PBEsol run on tetragonal KNaTiWN4 (space group I-4) finished: average volume per atom = 15.9 A^3/atom
PBEsol run on Ni2B (space group I4/mcm) finished: average volume per atom = 8.5 A^3/atom [measured: volume = 8.82 Å³/atom (diffraction)]
PBEsol+D3(BJ) run on monoclinic CsRbAu2Cl2F4 (space group Cm) finished: average volume per atom = 23.4 A^3/atom
r2SCAN run on rhombohedral NaAgN2O6 (space group R-3) finished: average volume per atom = 12.4 A^3/atom
r2SCAN run on hexagonal VS (vanadium sulfide) (space group P-6m2) finished: average volume per atom = 13.1 A^3/atom [measured: VS (P63/mmc): volume = 14.21 Å³/atom (diffraction)]
PBEsol run on rhombohedral Ti2Zn2C (titanium zinc carbide) (space group R-3m) finished: average volume per atom = 13.7 A^3/atom
r2SCAN run on rhombohedral Ga5P2As2Sb (space group R3m) finished: average volume per atom = 22.9 A^3/atom
SCAN+rVV10 run on tetragonal KCdI2Br (space group P4/mmm) finished: average volume per atom = 37.9 A^3/atom
PBEsol run on monoclinic Si3C (space group C2/m), biaxially strained by +0.75% in the (001) plane finished: average volume per atom = 14.7 A^3/atom
PBEsol run on hexagonal CoNi5 intermetallic (space group P-6m2) finished: average volume per atom = 10.4 A^3/atom
r2SCAN run on monoclinic YIn5Bi2O14 (yttrium indium bismuth oxide) (space group C2/m) finished: average volume per atom = 12.9 A^3/atom
PBEsol run on trigonal Nb2MoRu9 intermetallic (space group P-3m1) finished: average volume per atom = 14.1 A^3/atom
r2SCAN run on hexagonal TiAs (titanium arsenide) (space group P63/mmc), at 5 GPa finished: average volume per atom = 16.7 A^3/atom
SevenNet-0 (machine-learned potential) run on Ba3Sr4O7 (space group Immm), -1.2% uniaxial strain along [001] finished: average volume per atom = 19.5 A^3/atom
PBEsol run on Ta3AsP2 (space group Fdd2) finished: average volume per atom = 16.0 A^3/atom
r2SCAN run on Ca2La2Ir3RuSn4 (space group Fmm2) finished: average volume per atom = 24.2 A^3/atom
PBEsol run on trigonal Y2In3Ga3Sb8 (yttrium indium gallium antimonide) (space group P3m1) finished: average volume per atom = 33.6 A^3/atom
r2SCAN run on orthorhombic ZrNi5 intermetallic (space group Cmmm) finished: average volume per atom = 12.0 A^3/atom
MACE-MPA-0 (machine-learned potential) run on tetragonal ScSbSe (space group P4/nmm) finished: average volume per atom = 24.2 A^3/atom
PBEsol run on tetragonal CdZn3O4 (cadmium zinc oxide) (space group P-4m2) finished: average volume per atom = 12.7 A^3/atom
PBEsol run on cubic MgHfRuCu intermetallic (space group F-43m) finished: average volume per atom = 15.6 A^3/atom
r2SCAN run on CoMo3 (space group Immm), +0.5% uniaxial strain along [001] finished: average volume per atom = 14.7 A^3/atom
PET-OMat-S (machine-learned potential) run on tetragonal RhIr2Al3 intermetallic (space group P4/mmm) finished: average volume per atom = 13.6 A^3/atom
PBEsol run on orthorhombic CaRuZn intermetallic (space group Imma) finished: average volume per atom = 17.5 A^3/atom